Computed values

Ca2PtH4 (space group I4/mmm)
functional: GGA-PBEsol
remark: doubtful
long-wavelength refractive index n<sub>∞</sub> averaged over polarisation directions: 6.296

orthorhombic Ca<sub>2</sub>RuNi<sub>2</sub> (space group Immm, orthorhombic)
functional: PET-OMat-S (machine-learned potential)
modulus of rigidity (Hill average): 37.73 GPa
Young's modulus (Voigt–Reuss–Hill average): 97.09 GPa
isotropic Poisson ratio (VRH): 0.286
speed of sound (longitudinal, polycrystalline): 4.893 km s⁻¹
transverse elastic wave velocity in the polycrystal: 2.676 km s⁻¹
Debye characteristic temperature from elastic data: 334.0 K

BaCuAs (space group P-6m2)
functional: PET-OMat-S (machine-learned potential)
cell volume per atom: 26 Å³ per atom

ScAlO3 (space group R-3)
functional: PET-OMat-S (machine-learned potential)
elastic stiffness c44: 110.3 GPa
isotropic Poisson ratio (VRH): 0.278
speed of sound (longitudinal, polycrystalline): 9.230 km s⁻¹
transverse elastic wave velocity in the polycrystal: 5.119 km s⁻¹
Debye characteristic temperature from elastic data: 780.2 K
measured: ScAlO3 (Pnma): transverse speed of sound 4.86 km/s (polycrystal, bulk density 4.15 g/cm3); ScAlO3 (perovskite, Pnma): longitudinal speed of sound 10.08 km/s (isotropic aggregate)

tetragonal TaNb<sub>2</sub>W<sub>3</sub> (space group P4/mmm, tetragonal)
functional: r²SCAN
lattice parameter a: 3.224 Å
length of lattice vector c: 9.704 Å
volumetric mass density: 15.12 g/cm^3
average distance from each atom to its closest neighbor: 2.794 Å
Ta–neighbour distance averaged over the 8 closest atoms: 2.796 Å

orthorhombic ordered Al<sub>0.375</sub>In<sub>0.625</sub> (space group Amm2, orthorhombic)
functional: GGA-PBEsol
volumetric mass density: 6.053 g/cm^3
average distance from each atom to its closest neighbor: 3.078 Å
lattice parameter a: 5.196 Å
cell length b: 6.353 Å
length of lattice vector c: 10.89 Å
Al–neighbour distance averaged over the 12 closest atoms: 3.158 Å

hexagonal ordered Mo<sub>0.5</sub>W<sub>0.5</sub>Se<sub>2</sub> (space group P-6m2, hexagonal)
functional: rVV10
formation energy per atom: -0.5 eV atom⁻¹

orthorhombic Nb<sub>2</sub>N (space group Pnnm, orthorhombic)
functional: r²SCAN
resistivity ρ at 300 K: 22 uOhm cm
measured: Nb2N (phase not stated): resistivity 142 μΩ cm (293 K)

HfRhPtPd (space group Pmmm)
functional: rSCAN
remark: doubtful: it includes the strain energy of another functional's geometry
formation energy per atom: -1.0 eV atom⁻¹

cubic TiRuAl<sub>2</sub> (space group Fm-3m, cubic)
functional: HSE
net spin moment: 0.1 Bohr magnetons per atom

trigonal Zr<sub>3</sub>NbGa<sub>2</sub>N<sub>2</sub> (space group P3m1, trigonal), cell parameters taken from Ti<sub>3</sub>NbGa<sub>2</sub>N<sub>2</sub>
functional: GGA-PBEsol
density of electronic states g(E) within roughly 0.2 eV on either side of the Fermi level: 0.397 states/eV per atom

EuPtSn2Si (space group I4mm)
functional: HISS
net spin moment: 1.4 Bohr magnetons per atom

monoclinic Ga<sub>2</sub>Se<sub>2</sub>S (space group Cm, monoclinic)
functional: r²SCAN+D3(BJ)-ATM
formation energy per atom: -0.7 eV atom⁻¹

ZrNb2Si6 (space group C222)
functional: GGA-PBEsol
density of electronic states g(E) within roughly 0.2 eV on either side of the Fermi level: 0.229 states/eV per atom
modulus of rigidity (Hill average): 134.8 GPa
Young's modulus (Voigt–Reuss–Hill average): 320.4 GPa
isotropic Poisson ratio (VRH): 0.188
speed of sound (longitudinal, polycrystalline): 7.988 km s⁻¹
transverse elastic wave velocity in the polycrystal: 4.952 km s⁻¹

tetragonal AgAsF<sub>4</sub> (space group P4/mmm, tetragonal)
functional: GGA-PBEsol
formation energy per atom: -1.5 eV atom⁻¹

monoclinic Bi<sub>2</sub>Se<sub>2</sub>IBr (space group Pm, monoclinic), +0.8% strain applied along the [001] axis
functional: r²SCAN+D4
cell volume per atom: 34 Å³ per atom

ZrHgTe2 (space group R-3m)
functional: GGA-PBEsol
remark: without LO-TO splitting
highest optical phonon frequency at Γ: 228 cm-1

tetragonal ordered ZrSe<sub>0.25</sub>S<sub>0.75</sub> (space group I4mm, tetragonal)
functional: GFN1-xTB (tight binding)
density of electronic states g(E) within roughly 0.4 eV on either side of the Fermi level: 3.438 states/eV per atom
maximum zone-centre vibrational frequency of the computational cell: 211.7 cm-1

trigonal CrGa<sub>2</sub>S<sub>4</sub> (space group P-3m1, trigonal), +1.5% equibiaxial strain in (0001)
functional: r²SCAN+rVV10
lattice parameter a: 3.721 Å
volumetric mass density: 3.677 g/cm^3
average distance from each atom to its closest neighbor: 2.305 Å
shortest bond length from Cr to its first coordination sphere: 2.493 Å
longest Cr–neighbour distance in the first coordination sphere: 2.493 Å
measured: unstrained CrGa2S4 (spinel, Fd-3m): density 4.31 g/cm³ (X-ray density)

trigonal Sc<sub>2</sub>O<sub>2</sub>S (space group P-3m1, trigonal)
functional: LDA
hole conductivity effective mass (directional harmonic mean): 0.682 m_e

trigonal La<sub>3</sub>C<sub>2</sub> (space group P-3m1, trigonal)
functional: r²SCAN
volumetric mass density: 5.646 g/cm^3
average distance from each atom to its closest neighbor: 2.591 Å
lattice parameter a: 3.821 Å
length of lattice vector c: 10.25 Å
mean first-shell distance ⟨R⟩ for the La site: 2.679 Å

orthorhombic Ba<sub>3</sub>Cu<sub>2</sub>O<sub>5</sub> (space group Immm, orthorhombic)
functional: GGA-PBEsol
cell volume per atom: 16 Å³ per atom

rhombohedral MoSe<sub>2</sub> (space group R-3m, rhombohedral)
functional: LDA
remark: without LO-TO splitting
highest optical phonon frequency at Γ: 304 cm-1
measured: MoSe2 (bilayer, P63/mmc): highest zone-centre phonon 354 cm⁻¹ (few layers, 2 layers, 4 K, near-resonant Raman)

orthorhombic OsNi<sub>5</sub> (space group Cmmm, orthorhombic)
functional: MACE-MPA-0 (machine-learned potential)
cell volume per atom: 12 Å³ per atom

tetragonal LiKSO<sub>4</sub> (space group I-4, tetragonal), cell parameters taken from LiAgSO<sub>4</sub>
functional: PBEsol+D3
theoretical band gap: 6.0 eV

Ir5Co3 (space group P4/mmm)
functional: HSE
remark: without LO-TO splitting
highest optical phonon frequency at Γ: 250 cm-1

La2Ni3Ge (space group P-6m2), -0.5% biaxial strain in the (0001) plane
functional: MS0
cell volume per atom: 20 Å³ per atom

trigonal In<sub>4</sub>N<sub>3</sub>As (space group P3m1, trigonal), -2.4% strain applied along the [0001] axis
functional: SOGGA
remark: doubtful: the k-mesh, or the interpolation on it, may be too coarse; without LO-TO splitting
highest optical phonon frequency at Γ: 537 cm-1

CaNi4S6O2 (space group R-3m)
functional: GGA-PBEsol
bulk modulus: 54 GPa

monoclinic SrCaSn<sub>3</sub>O<sub>8</sub> (space group Cm, monoclinic)
functional: GGA-PBEsol
modulus of rigidity (Hill average): 45.85 GPa
Young's modulus (Voigt–Reuss–Hill average): 121.0 GPa
maximum zone-centre vibrational frequency of the computational cell: 603.4 cm-1
ΔH<sub>mix</sub> relative to Ca<sub>2</sub>Sn<sub>3</sub>O<sub>8</sub> (C2/m) and Sr<sub>2</sub>Sn<sub>3</sub>O<sub>8</sub> (C2/m): 4.867 meV per atom
isotropic Poisson ratio (VRH): 0.319
speed of sound (longitudinal, polycrystalline): 5.628 km s⁻¹

BaPdSnSi2 (space group I4mm), +3% shear strain between [001] and [110]
functional: MACE-MPA-0 (machine-learned potential)
lowest optical-branch frequency at the BZ center (negative for an imaginary mode): 80.29 cm-1

rhombohedral NaFePb<sub>2</sub>O<sub>6</sub> (space group R3, rhombohedral)
functional: r²SCAN
lowest optical-branch frequency at the BZ center (negative for an imaginary mode): 91.48 cm-1